rhombohedral ordered Hg0.5Zn0.5O (R-3m, No. 166) by DFT (r2SCAN) -> density 9.20 g/cm³, energy above competing phases 58 meV/atom, cohesive energy 2.87 eV/atom
tetragonal CoIn3 (P42/mnm, No. 136) by DFT (r2SCAN) -> volume 20.5 Å³ per atom; vs measured: volume = 20.70 Å³/atom (diffraction)
rhombohedral KLaTe2 (R-3m, No. 166) by perturbation theory (r2SCAN) -> electronic permittivity, as AMSET was given it 5.7
orthorhombic TaNiB2(201) surface (Pnma, No. 62), no spin by DFT (r2SCAN) -> surface energy 3.07 J/m²
tetragonal CoPt4 (I4/mmm, No. 139) by DFT (r2SCAN) -> calculated band gap 0.00 eV
hexagonal Y3Al (P63/mmc, No. 194) by DFT (r2SCAN) -> formation energy -0.21 eV per atom
tetragonal FePd15Cu4 (P4/mmm, No. 123) by DFT (r2SCAN) -> calculated band gap 0.00 eV
SiS2 (P21/c) by r2SCAN+rVV10 -> lattice thermal conductivity along a at 300 K by the Boltzmann equation in r2SCAN 1.55 W/(m K), lattice thermal conductivity along b at 300 K by the Boltzmann equation in r2SCAN 4.86 W/(m K), lattice thermal conductivity along c at 300 K by the Boltzmann equation in r2SCAN 8.10 W/(m K), free path beyond which half of the heat is carried at 300 K by the Boltzmann equation in r2SCAN 22.2 nm, mean lattice thermal conductivity with one isotope of each element at 300 K by the Boltzmann equation in r2SCAN 4.81 W/(m K), share of the heat-carrying phonons' scattering that is by four-phonon collisions at 300 K by the Boltzmann equation in r2SCAN 9.9 %
rhombohedral MgHfO3 (R-3, No. 148), temperature: 300 by DFT (r2SCAN) -> lattice thermal conductivity in its best direction at 300 K by the Boltzmann equation in r2SCAN 9.52 W/(m K), mean lattice thermal conductivity with one isotope of each element at 300 K by the Boltzmann equation in r2SCAN 9.47 W/(m K), share of the heat-carrying phonons' scattering that is by four-phonon collisions at 300 K by the Boltzmann equation in r2SCAN 4.1 %, free path beyond which half of the heat is carried at 300 K by the Boltzmann equation in r2SCAN 89.1 nm, lattice thermal conductivity along a at 300 K by the Boltzmann equation in r2SCAN 9.35 W/(m K), lattice thermal conductivity along b at 300 K by the Boltzmann equation in r2SCAN 9.35 W/(m K)
GaAl3N4 (Pm) by Boltzmann equation in r2SCAN -> share of the lattice thermal conductivity that is tunnelling between modes at 300 K by the Boltzmann equation in r2SCAN 0.00 %, ratio of the best direction's lattice thermal conductivity to the worst's at 300 K by the Boltzmann equation in r2SCAN 1.42, lattice thermal conductivity in its worst direction at 300 K by the Boltzmann equation in r2SCAN 123.05 W/(m K), mean width of the phonons, as a share of their frequency, at 300 K by the Boltzmann equation in r2SCAN 0.20 %, mean lattice thermal conductivity in r2SCAN at 300 K 142.88 W/(m K)
NbVGeC (P-3m1) by DFT (r2SCAN) -> bulk modulus 194 GPa
tetragonal HfTe (P4/nmm, No. 129) by DFT (r2SCAN) -> magnetic moment 0.00 μB per atom
cubic FeCo(110) surface (Fd-3m, No. 227) by DFT (r2SCAN) -> surface energy 2.55 J/m²
rhombohedral PaV3O6 (R3, No. 146) by Meep, on r2SCAN+U with the gap of HSE06 -> wire-grid extinction ratio at 193 nm 24.5 dB, wire-grid transmittance at 193 nm 28 %
rhombohedral CsMnH3 (R-3m, No. 166) by DFT (r2SCAN) -> calculated Kane energy of the transition across the least direct gap 0.00 eV
Pt5Ag7 (Pm) by r2SCAN+D4 -> ratio of the second-greatest to the greatest of the three principal plasma energies 0.76, share of sunlight that a flat surface absorbs 32 %
tetragonal Sr2YTaO6 (I4/m, No. 87) by hybrid DFT (HSE06) -> calculated least direct gap 5.52 eV, density 6.38 g/cm³, energy above competing phases 16 meV/atom; vs measured: Sr2YTaO6 (P21/c): optical gap = 4.7 eV (at room temperature, from the onset of optical absorption)
Chevrel-phase NdMo6S8 by r2SCAN+rVV10 -> highest plasma frequency 2.02 eV, ratio of the highest to the middle plasma frequency 1.78
orthorhombic Nd3AlTe6 (Cmc21, No. 36) by HSE06+D3 -> formation energy -1.40 eV per atom
rhombohedral NaLu2F7 (R-3m, No. 166) by hybrid DFT (HSE06) -> calculated band gap 9.03 eV
tetragonal Pd5InP (P4/mmm, No. 123) by anisotropic Eliashberg theory in r2SCAN -> superconducting temperature by anisotropic Eliashberg theory in r2SCAN 0.0 K
SiS2-type BeCl2 by HSE06+D3 -> highest vibration at Γ, without the longitudinal shift, in HSE06 710 cm⁻¹, share of the strongest infrared line in the strength of all, in HSE06 59 %, strength of the strongest infrared line in HSE06 618 km/mol per formula unit, strength per volume of all the infrared lines in HSE06 16.27 km/mol per Å³, frequency of the strongest infrared line in HSE06 508 cm⁻¹
HgZnS2 (P-4m2) by r2SCAN+rVV10 -> density 6.16 g/cm³, energy above competing phases 37 meV/atom, cohesive energy 2.71 eV/atom
K3InP2 (Ibam) by hybrid DFT (HSE06) -> calculated least direct gap 1.53 eV, calculated band gap with spin-orbit coupling 1.51 eV, density 2.57 g/cm³, energy above competing phases -28 meV/atom; vs measured: density = 2.58 g/cm³ (orthorhombic, X-ray density)